At the MACE-MPA-0 (machine-learned potential) level, tetragonal Pb2HfTiO6 in P4mm shows a cell volume per atom of 14.0 Å³/atom.

According to GGA-PBE, t-hafnia has a lattice constant a of 3.589 Å, a unit-cell parameter c of 5.229 Å, a crystal density of 10.38 g cm⁻³ and an average nearest-neighbour interatomic distance of 2.064 Å. When HfO2 (phase not stated) is measured, the density is 10.2 g/cm³.

According to DFT-LDA, hexagonal Mn3Fe3Cd2 in P-6m2 has a cell volume per atom of 12.5 Å³/atom.

At the MACE-MPA-0 (machine-learned potential) level, cubic ScNbIr6B in F-43m shows a bulk modulus B_0 of 299 GPa.

According to GGA-PBE, monoclinic Mg7IrCo4 in Cm has a cell volume per atom of 18.8 Å³/atom.

At the GLLB-SC level, CdF2 in P3121 shows a theoretical direct gap E_g,dir of 5.335 eV. Measurements on CdF2 (Fm-3m) find a smallest direct gap of 8.7 eV.

According to GGA-PBEsol, orthorhombic NbW4 in Fmmm (under uniaxial strain of -1% in the [010] direction) has a theoretical bandgap of 0.00 eV.

At the MACE-MPA-0 (machine-learned potential) level, cubic Ca2SnZrO6 in Fm-3m shows a lowest Γ-point phonon frequency excluding acoustic modes (imaginary reported as negative) of -229.6 cm⁻¹.

At the revPBE level, hexagonal titanium monoxide (TiO) in P-62m (remark: doubtful: it includes the strain energy of another functional's geometry) shows an enthalpy of formation of -2.35 eV per atom. As measured, TiO (phase not stated) has a formation enthalpy of -520 kJ/mol.

According to SevenNet-0 (machine-learned potential), Au3Cu5Sb8 in P-3m1 has an enthalpy of formation of -0.01 eV per atom.

At the GGA-PBE level, hexagonal LiNi6Al6 in P6/mmm shows a largest on-site spin moment of 0.000 μ_B.

At the GGA-PBEsol level, rhombohedral aluminum oxide (Al2O3) in R-3 (under uniaxial strain of +2% in the [0001] direction) (remark: without LO-TO splitting) shows a top zone-centre optical mode of 714 cm⁻¹. Experimentally, unstrained Al2O3 (corundum, R-3c) has a highest zone-centre phonon of 751 cm⁻¹ (ceramic, Raman backscattering).

At the GGA-PBEsol level, MnFePd3Ni3 in P4mm (-1% biaxial strain in the (001) plane) shows a cell volume per atom of 12.4 Å³/atom.

According to GGA-PBE, trigonal MgCdZn2O4 in P3m1 (ordered P3m1 structure with 10% unlike-atom pairs) has a cell volume per atom of 13.4 Å³/atom.

According to GW (G0W0 from PBE), omeiite (OsAs2) in Pnnm has a theoretical direct gap E_g,dir of 1.283 eV.

According to GGA-PBEsol, a two-dimensional structure of zinc thioaluminate (ZnAl2S4) has an average nearest-neighbour interatomic distance of 2.260 Å, an out-of-plane distance between the outermost atoms of 8.923 Å, a lattice constant a of 3.641 Å and an average of the 6 shortest interatomic distances from the Zn site of 2.466 Å.